First-principles data

wurtzite ZnS, (0001) in-plane biaxial strain of -1.6% by PBEsol → volume 18.8 Å³/atom; vs measured: unstrained ZnS (P63mc): volume = 19.81 Å³/atom (diffraction)
tetragonal Pd2 Si2 Th1 in I4/mmm, tetragonal, (001) in-plane biaxial strain of +1.6% by PBEsol (remark: without LO-TO splitting) → highest optical phonon frequency at Γ 419 cm⁻¹
tetragonal Mg2 P2 Pb1 in P-4m2, tetragonal by LDA → volume 21.3 Å³/atom
In2B4N3P3 in Amm2, at 8 GPa by PBE+D3(BJ) → volume 12.8 Å³/atom
rock-salt TlCl in Fm-3m by WC (remark: without LO-TO splitting) → highest optical phonon frequency at Γ 92 cm⁻¹; vs measured: TlCl (Pm-3m): zone-centre TO phonon = 63 cm⁻¹ (infrared reflectivity oscillator fit)
damiaoite (PtIn2) by WC (remark: doubtful: it includes the strain energy of another functional's geometry) → E_form -0.50 eV atom⁻¹
tetragonal O6 Pb1 Sn2 Sr1 in I-42m, tetragonal, under uniaxial strain of -1.5% in the [110] direction by SevenNet-0 (machine-learned potential) → E_strain 1.839 meV per atom, σ_uniaxial (tensile > 0) -2.849 GPa
anti-Ruddlesden-Popper Ca4Sb2O in I4/mmm, tetragonal by PBEsol (remark: without LO-TO splitting) → highest optical phonon frequency at Γ 346 cm⁻¹
layered α-LiAlO2, (11-20) in-plane biaxial strain of +1% by LDA → static dielectric constant 11.5
otavite (CdCO3) in R-3c, rhombohedral by HSE06@PBE → computed smallest direct gap 5.494 eV
tetragonal ordered AlAs0.5Sb0.5 in P-4m2, tetragonal by PET-MAD-S 1.6 (machine-learned potential) → volume 20.8 Å³/atom
cubic O6 Sn1 Sr2 Ti1 in Fm-3m, cubic, (110) in-plane biaxial strain of +0.5% by PBE → computed energy gap 3.04 eV
W2IrNi in Pmmm by PBE (remark: without LO-TO splitting) → highest optical phonon frequency at Γ 232 cm⁻¹
KLaHf2O6 in I-42m by MACE-MPA-0 (machine-learned potential) → lowest zone-center optical phonon frequency (negative if imaginary) -97.41 cm⁻¹
FeSb2 in Pnnm by MACE-MPA-0 (machine-learned potential) → volume 20.2 Å³/atom; vs measured: volume = 20.94 Å³/atom (diffraction)
orthorhombic Pd5 Pt1 Si3 in Amm2, orthorhombic, under uniaxial strain of +2.25% in the [001] direction by PBE → DOS near EF (about ±0.2 eV) 0.205 states/eV per atom, E_strain 1.902 meV per atom, σ_uniaxial (tensile > 0) 1.871 GPa
orthorhombic C1 O4 Si1 in C2221, orthorhombic by PBEsol → volume 10.2 Å³/atom
monoclinic ordered In0.5Ga0.5P0.75As0.25 in Pm, monoclinic by HSE06@PBE → computed energy gap 1.36 eV
Se1 Te1 W1, 2D sheet, uniaxially strained in-plane by +1%, normal to a shortest lattice vector by GLLB-SC → average electron effective mass 0.32 m0
orthorhombic O2 Zr1 in Pca21, orthorhombic, (001) in-plane biaxial strain of +2% by LAK (remark: doubtful) → average electron effective mass 2.62 m0
cubic CaTiO3, at 3 GPa by PBE (remark: without LO-TO splitting) → highest optical phonon frequency at Γ 572 cm⁻¹
YbCrMnBi2 in P3m1, +1% biaxial strain in the (0001) plane by PBE (remark: 4f moments left out) → magnetization M 0.10 μ_B/atom
tetragonal ordered LiIn0.5Al0.5S2 in I-4, tetragonal by PBE → harmonic average of the effective mass of holes over crystal directions 0.755 m0
tetragonal O5 Ta2 in I4/mmm, tetragonal by PBEsol → E_form -2.75 eV atom⁻¹; vs measured: O5 Ta2 (β, orthorhombic): formation enthalpy = -2047.3 kJ/mol
In2Ga2AlSb5 in Imm2, -1.5% biaxial strain in the (001) plane by PBE (remark: doubtful) → E_strain 3.235 meV per atom
trigonal Ba1 O2 Zn1 in P3121, trigonal, (0001) in-plane biaxial strain of +0.75% by PBE → E_strain 0.706 meV per atom, average in-plane stress (tensile positive) 0.966 GPa
rhombohedral Cd5 S6 Zn1 in R3, rhombohedral by MACE-MPA-0 (machine-learned potential) → volume 25.1 Å³/atom
rhombohedral Nb1 P1 S2 Sc1 in R3m, rhombohedral by optB88-vdW → volume 19.7 Å³/atom
nevskite (BiSe) in P-3m1, -1% biaxial strain in the (0001) plane by PBE+D3(BJ) → E_strain 1.453 meV per atom, average in-plane stress (tensile positive) -0.794 GPa
BeCo3O4 in I-42m by WC (remark: not the ground state) → E_form -1.19 eV atom⁻¹
WMo3S4Se4 in Cm, +4.5% uniaxial strain along [001] by GFN1-xTB (tight binding) → average electron effective mass 0.85 m0
orthorhombic Co8 Sn1 Sr3 Tl2 in Pnnm, orthorhombic by PBE → unit-cell parameter a 10.65 Å, b-axis length 12.55 Å, lattice constant c 4.169 Å